Computed values

rev-vdW-DF2 gives Ag2TaNbO6 (space group R3) (+2% biaxial strain in the (0001) plane) an elastic strain energy of 7.044 meV per atom and an average in-plane stress (tensile positive) of 4.497 GPa.

SevenNet-l3i5 (machine-learned potential) predicts that AuAg3In (space group R3m) ((0001) biaxial strain, ε∥ = +1.5%, ε⊥ = 0) has an elastic strain energy of 4.053 meV per atom and an average in-plane stress (tensile positive) of 2.140 GPa.

DFT (PBE) predicts that CdZnTe2 (space group P-4m2) (-2% biaxial strain in the (001) plane) (remark: doubtful) has a static εr of 12.

HSE06@PBE predicts that In2GaP3 (space group P3m1) (-1% biaxial strain in the (0001) plane) has a computed minimum direct band gap of 1.177 eV.

DFT (PBE) gives Hf3NbO8 (space group Pm-3m) a computed electronic band gap of 0.0 eV.

MACE-MPA-0 (machine-learned potential) predicts that Li6PbO5 (space group I4mm) has a C44 of 32.09 GPa, a νH of 0.282, a longitudinal sound speed in the polycrystalline material of 5.698 km s⁻¹, a polycrystalline transverse sound velocity of 3.142 km s⁻¹ and an elastic Debye temperature θD of 477.2 K.

HSE06 hybrid DFT gives a free-standing 2D crystal of PbSb2Te4 an ionization potential (IP) of 5.3 eV.

DFT (PBEsol) gives TaGa3 (space group I4/mmm) a volume of 16 Å^3/atom. In experiments on TaGa3 (I4/mmm), the volume is 16.05 Å³/atom (diffraction).

DFT-LDA predicts that rhombohedral Al4C3 (space group R-3m) has a volume of 11 Å^3/atom. Experiment gives it a volume of 11.42 Å³/atom (diffraction).

DFT (PBEsol) predicts that HfZrO4 (space group R-3m) has an electron band mass of 0.84 m0.

DFT (PBEsol) gives In2SbAs (space group P1) an E_f of -0.1 eV per atom.

DFT (PBEsol) gives B1 AgF a total density of states (TDOS) at EF of 0.294 states/eV per atom and a mean Fermi velocity ⟨vF⟩ of 1.574 10⁵ m/s.

GW (G0W0@PBE) predicts that ZrGeO4 (space group I-4m2) (at 8 GPa) has a computed electronic band gap of 5.3 eV.

DFT (PBE) gives TaC (space group P3m1) a volume of 14 Å^3/atom. In experiments on TaC (Fm-3m), the volume is 11.04 Å³/atom (diffraction).

DFT (PBEsol) gives LiLaSb2O7 (space group I-4m2) an electron band mass of 0.26 m0.

DFT (PBE) predicts that SnSi3Ge4 (space group P-4m2) (uniaxial [001] strain of +1.6%) (remark: without LO-TO splitting) has a highest optical phonon frequency at Γ of 379 1/cm.